1. Ga2PAs (C2/m): PBEsol theoretical E_gap 0.33 eV; vs experiment: Ga2PAs (alloy, F-43m): band gap = 2.0 eV (300 K)
2. lithium orthozirconate (Li₄ZrO₄) (Cmcm, no. 63): WC theoretical minimum direct energy gap 4.597 eV
3. Sr₂RuSnO₆ (P4/mmm, no. 123): MACE-MPA-0 (machine-learned potential) cell volume per atom 13.3 Å³/atom
4. MgBi (P-6m2), +2% biaxial strain in the (0001) plane: PBEsol cell parameter a 3.720 Å, length of lattice vector c 4.482 Å, density ρ 7.212 g/cc, average nearest-neighbor distance ⟨dNN⟩ 3.104 Å, minimum distance from Bi to its nearest neighbors 3.104 Å, longest Bi bond length in the first coordination shell 3.104 Å
5. ordered MgS₀.₈₇₅Se₀.₁₂₅ (P3m1, no. 156), uniaxially strained by +1% along [0001]: PBEsol+D3(BJ) hole conductivity effective mass (directional harmonic mean) 0.690 m0
6. LiKTa₂O₆ (R3, no. 146): PBE density ρ 6.493 g/cc, average nearest-neighbor distance ⟨dNN⟩ 2.025 Å, cell parameter a 5.629 Å, length of lattice vector c 14.09 Å, K-site bond length averaged over the 3 nearest neighbours 2.759 Å
7. WTi₃S₃Se₅ (Pm, no. 6), ε_biax = +0.75% in the (001) plane: PBE+D3(BJ) cell volume per atom 19.9 Å³/atom
8. Ir₂NiCu (I4/mmm, no. 139): MACE-MPA-0 (machine-learned potential) Hill-averaged shear modulus GH 96.58 GPa, Hill Young's modulus EH 257.1 GPa, c11 360.2 GPa, c12 215.5 GPa, c13 215.3 GPa, c33 288.1 GPa
9. Ga₆AsN₅ (P31m, no. 157): GFN1-xTB (tight binding) c44 37.81 GPa
10. ordered Hf₀.₅Zr₀.₅O₂ (P2₁2₁2, no. 18): r²SCAN E_f -3.83 eV/atom
11. ordered Ga₀.₅Al₀.₅Te, two-dimensional structure, in-plane strain: -0.8%, biaxial: PBEsol (remark: doubtful) ionization potential 5.44 eV
12. LiGaS2 (Amm2): PBEsol electron effective mass 0.24 m0